CdZn4S5 (R3m)
functional: r2SCAN+rVV10
heat of formation: -0.9 eV/atom

V12Al3C8 (P63/mcm), interstitial Ni
functional: r2SCAN meta-GGA
binding energy E_b of one inserted Ni atom: -1.49 eV
excess volume of the cell with one added Ni atom over the pristine cell: 9.7 Å^3
difference in total cell magnetic moment (with minus without one interstitial Ni atom): 0.00 Bohr magnetons

Ti8C3N4 (C2/m, #12), V_N⁰
functional: r2SCAN meta-GGA
M_tot(with vacancy) − M_tot(pristine): 0.00 Bohr magnetons

TmAuAl2 (Cmcm, #63)
functional: r2SCAN meta-GGA
volume: 19 Å3/atom

La6ZnSb15 (Imm2, #44)
functional: r2SCAN+rVV10
calculated density: 6.88 g/cm^3
formation energy with respect to competing phases: -2 meV/atom
cohesive energy (E_coh): 4.01 eV/atom
total DOS at the Fermi energy: 0.27 per eV per atom

LiGeAsTe (Pca21, #29)
functional: r2SCAN meta-GGA
bulk modulus: 33 GPa

Hf2Ni2Pd(110) surface (I4/mmm, #139)
functional: r2SCAN meta-GGA
remark: on (110), O next to Hf, H to Hf and Pd
r²SCAN barrier height ΔE‡ for dissociating adsorbed H2O: 0.22 eV
DFT-r2SCAN transition-state energy for bond cleavage in H2O: -0.868 eV

LiTl2Er2W4O16 (P1)
functional: r2SCAN+U
calculated density: 8.93 g/cm^3
formation energy with respect to competing phases: 63 meV/atom

3C-SiC (F-43m, #216)
functional: G0W0 with the Wannier-Mott model (from r2SCAN)
remark: estimated for the indirect exciton, with the direct one at 5.95 eV, and with the binding by the Wannier-Mott model
theoretical optical energy gap from BSE on top of G0W0: 2.50 eV
experimental value: band gap = 2.4 eV (cubic 3C zincblende)

Fe3NiAs4(10-1) surface (Pm, #6)
functional: r2SCAN+rVV10
specific surface energy: 1.2 J/m^2

Ge3AsP2 (C2/m, #12)
functional: r2SCAN+rVV10
magnetic moment: 0.0 μB per atom

B (Pnnm, #58), Cr_B
functional: the study of a defect (r2SCAN, against HSE06's band edges)
defect formation energy at mid-gap under the most favorable growth conditions: 4.01 eV

TmPt2 (Fd-3m)
functional: r2SCAN meta-GGA
volume: 18 Å3/atom
experimental value: volume = 17.97 Å³/atom (diffraction)

CsCuSe4(001) surface (P212121, #19)
functional: r2SCAN+rVV10
ionization energy: 3.9 eV

FePd4(310) surface (I4/m, #87)
functional: r2SCAN meta-GGA
work function Φ: 4.7 eV

SrIr2Ga3 (P6/mmm, #191)
functional: r2SCAN meta-GGA
heat of formation: -0.5 eV/atom

AgIn5Se8(001) surface (P-42m, #111)
functional: r2SCAN+rVV10
specific surface energy: 0.3 J/m^2

Zr3Mo8SiO32(101) surface (C2, #5)
functional: r2SCAN meta-GGA
specific surface energy: 0.6 J/m^2

Hf2GeSiO8 (I-4), (001) surface
functional: r2SCAN meta-GGA
semi-local DFT electron affinity (EA): 2.81 eV
ionization potential (semilocal DFT): 8.04 eV

ZrGeO4 (I41/a)
functional: r2SCAN+rVV10
bulk modulus: 234 GPa
experimental value: bulk modulus = 238 GPa (high-pressure angle-dispersive powder X-ray diffraction)

CaIn2P2 (P63/mmc, #194)
functional: r2SCAN meta-GGA
calculated density: 4.44 g/cm^3
formation energy with respect to competing phases: -69 meV/atom
cohesive energy (E_coh): 3.51 eV/atom

Sr3Bi4Cu2O12 (P1, #1), no spin
functional: r2SCAN meta-GGA
calculated density: 7.47 g/cm^3
cohesive energy (E_coh): 4.28 eV/atom

CaNi2As2 (I4/mmm, #139)
functional: r2SCAN meta-GGA
modulus of rigidity: 46 GPa
modulus of elasticity: 118 GPa

Fe2Co13 (C2/m, #12)
functional: r2SCAN meta-GGA
highest magnetic moment on any atom: 2.91 Bohr magnetons
magnetization: 2.07 T
abs(P(E_F)): 61 %
magnetic energy difference ΔE = E_other − E_FM (lowest-energy other order): 110 meV per magnetic atom